First-principles data

Task: estimate the DFT-r2SCAN result for Au3 La3 Sb4 (I-43d, cubic).
Answer: theoretical VBM–CBM gap 0.8 eV
Experiment gives it a band gap of 0.15 eV (polycrystal, optical reflectivity).

Q: What does DFT-r2SCAN give for antiperovskite Sm3AlC?
A: The density ρ is 6.45 g/cm³, the energy relative to competing phases is -16 meV atom⁻¹ and the DOS at the Fermi level is 0.27 per eV per atom.

Q: What does DFT-r2SCAN give for Ir3 Np1 (Pm-3m, cubic)?
A: The formation energy from the elements is -0.5 eV per atom.

Q: What does DFT-r2SCAN give for Lu1 Os2 Pa1 (Fm-3m, cubic) (no spin)?
A: The formation energy from the elements is -0.3 eV per atom.